Computed values

Crystal  Space group  Case  Theory  Remark  Result  measured
(100) Zn5S2Se2Te surface  Imm2  6.0 Å thick  DFT-PBEsol  -  ionization potential (IP) 5.2 eV  -
TaSe2  P6_3/mmc  point defect Te_Se, 1/16 substitution  optB88-vdW  doubtful: it includes the strain energy of another functional's geometry  energy of substitution 0.8 eV  -
KI  Pm-3m  point defect Br_I, 1/16 substitution  PBE+D4  doubtful: it includes the strain energy of another functional's geometry  energy of substitution -0.3 eV  -
(11-20) YInTeSe surface  R3m  4.2 Å thick  DFT-PBEsol  -  calculated VBM–CBM gap 1.7 eV  -
NbWHfTiO8  Pm  -  DFT (LDA)  -  density of electronic states g(E) within roughly 0.4 eV on either side of the Fermi level 0.402 states/eV per atom; mixing enthalpy with respect to Pm NbWTi2O8 and Pm NbWHf2O8 4.493 meV per atom  -
(010) Na2AgIn3S6 surface  C2/m  11.3 Å thick  DFT-r2SCAN  -  surface energy σ 0.6 J/m²  -
ScGaAl2O6  R3  -  WC  doubtful: it includes the strain energy of another functional's geometry  mixing enthalpy with respect to R-3 GaAlO3 and R-3 ScAlO3 7.784 meV per atom  -
TaNb2Ru9  P-3m1  -  DFT-PBEsol  -  mean atomic volume 14 A^3/atom  -
TaS2  R-3m  sheet, 1 layer  optB88-vdW  -  work function φ 5.3 eV  TaS2 (P63/mmc): work function = 5.6 eV
Ga2TeSe  P3m1  neutral point defect V_Te (site 2 of 2), 32-atom host supercell, chemical potentials taken from the elemental phases  MACE-MPA-0+D3(BJ) (machine-learned potential)  -  formation energy E_f 2.2 eV  -
In4AlGaPAs5  Cm  -  SevenNet-l3i5 (machine-learned potential)  -  ΔE_f -0.3 eV atom⁻¹  -
W2Si3Ge  Amm2  neutral point defect Si_W (next to 2 Ge and 8 Si), 36-atom host supercell  DFT (LDA)  -  density of electronic states g(E) within roughly 0.4 eV on either side of the Fermi level 0.241 states/eV per atom  -